Relaxed structures from a DFT study of GaN (P63mc) with Sc on 1.39% of the Ga sites (6.1×10²⁰ cm⁻³); periodic array of neutral dopants, at the undoped r2SCAN lattice

They can include metastable forms, forms that only their symmetry keeps from distorting, and reference structures, such as a clean host or a free molecule. Many lattices were held, and may come from another functional.

A doped cell (71 Ga, 72 N and 1 Sc atoms), relaxed in r2SCAN on the undoped crystal's lattice:
144
Lattice="0 11.0292 0 -9.5516 5.5146 0 0 0 15.5533" pbc="T T T"
Ga 0 1.838 0.021
N -1.601 4.603 1.942
N -6.357 7.357 1.942
N -3.184 7.353 1.946
N -7.95 10.118 1.942
N -1.594 10.098 1.942
N -6.368 12.867 1.946
N -3.195 12.872 1.942
N -7.958 15.613 1.942
N 0 1.838 1.991
N -4.777 4.596 1.951
N 0 7.352 1.951
N -4.775 10.111 1.951
Ga -3.184 3.677 2.589
Ga 0 3.71 2.576
Ga -7.931 6.417 2.576
Ga -4.771 6.433 2.589
Ga -1.594 6.439 2.589
Ga -6.367 9.191 2.589
Ga -3.187 9.187 2.589
Ga 0 9.19 2.589
Ga -4.781 11.948 2.589
Ga -1.621 11.932 2.576
Ga -7.958 11.953 2.589
Ga -6.364 14.701 2.589
N -3.179 3.674 4.545
N 0 3.794 4.511
N -7.858 6.375 4.511
N -4.753 6.427 4.542
N -1.597 6.457 4.542
N -6.372 9.188 4.545
N -3.201 9.175 4.542
N 0 9.196 4.545
N -4.798 11.942 4.542
N -1.693 11.89 4.511
N -7.954 11.971 4.542
N -6.351 14.69 4.542
Sc 0 1.838 5.147
Ga -4.772 4.594 5.182
Ga -1.602 4.628 5.182
Ga -6.334 7.346 5.182
Ga -3.184 7.353 5.189
Ga 0 7.357 5.182
Ga -7.949 10.143 5.182
Ga -4.779 10.108 5.182
Ga -1.615 10.085 5.182
Ga -6.368 12.867 5.189
Ga -3.217 12.86 5.182
Ga -7.937 15.6 5.182
N -7.957 4.594 7.139
N -4.775 4.595 7.138
N -1.592 4.599 7.139
N -6.365 7.352 7.139
N -3.184 7.353 7.142
N 0 7.354 7.138
N -7.959 10.113 7.139
N -4.777 10.11 7.138
N -1.594 10.108 7.139
N -6.368 12.867 7.142
N -3.187 12.866 7.139
N 0 1.838 7.219
Ga -6.366 3.676 7.78
Ga -3.183 3.676 7.777
Ga 0 3.686 7.799
Ga -7.951 6.429 7.799
Ga -4.774 6.432 7.78
Ga -1.592 6.436 7.78
Ga -6.369 9.191 7.777
Ga -3.186 9.19 7.78
Ga 0 9.192 7.777
Ga -4.778 11.947 7.78
Ga -1.601 11.943 7.799
Ga -7.96 11.951 7.78
N -6.367 3.676 9.732
N -3.182 3.676 9.732
N 0 3.684 9.748
N -7.953 6.43 9.748
N -4.775 6.433 9.732
N -1.592 6.434 9.732
N -6.369 9.19 9.732
N -3.184 9.191 9.732
N 0 9.193 9.732
N -7.96 11.949 9.732
N -4.776 11.948 9.732
N -1.599 11.944 9.748
Ga 0 1.838 10.366
Ga -4.775 4.595 10.368
Ga -1.594 4.598 10.377
Ga -6.365 7.353 10.377
Ga -3.184 7.353 10.369
Ga 0 7.354 10.368
Ga -7.958 10.112 10.377
Ga -4.777 10.11 10.368
Ga -1.593 10.107 10.377
Ga -6.368 12.867 10.369
Ga -3.187 12.868 10.377
Ga -7.959 15.622 10.377
N -3.184 1.838 12.328
N 0 1.838 12.324
N -7.96 4.595 12.328
N -4.776 4.596 12.32
N -1.592 4.595 12.328
N -6.368 7.353 12.328
N -3.184 7.353 12.321
N 0 7.352 12.32
N -7.96 10.11 12.328
N -4.775 10.11 12.32
N -1.592 10.11 12.328
N -6.368 12.867 12.321
Ga -1.589 0.921 12.966
Ga -6.366 3.676 12.959
Ga -3.186 3.678 12.96
Ga 0 3.673 12.966
Ga -7.962 6.435 12.966
Ga -4.775 6.433 12.959
Ga -1.592 6.435 12.959
Ga -6.366 9.192 12.96
Ga -3.185 9.191 12.959
Ga 0 9.189 12.96
Ga -7.96 11.95 12.959
Ga -4.777 11.947 12.959
N -1.59 0.92 14.922
N -6.366 3.676 14.91
N -3.186 3.678 14.911
N 0 3.674 14.922
N -7.962 6.435 14.922
N -4.774 6.432 14.91
N -1.592 6.436 14.91
N -6.365 9.192 14.911
N -3.186 9.19 14.91
N 0 9.188 14.911
N -4.777 11.947 14.91
N -7.96 11.951 14.91
Ga -3.189 1.84 15.546
Ga -1.596 4.598 15.546
Ga -6.363 7.355 15.546
Ga -3.184 7.353 15.548
Ga -7.955 10.113 15.546
Ga -1.592 10.105 15.546
Ga -6.368 12.867 15.548
Ga -7.959 15.619 15.546
Ga -4.777 4.596 15.551
Ga 0 7.352 15.551
Ga -4.775 10.111 15.551
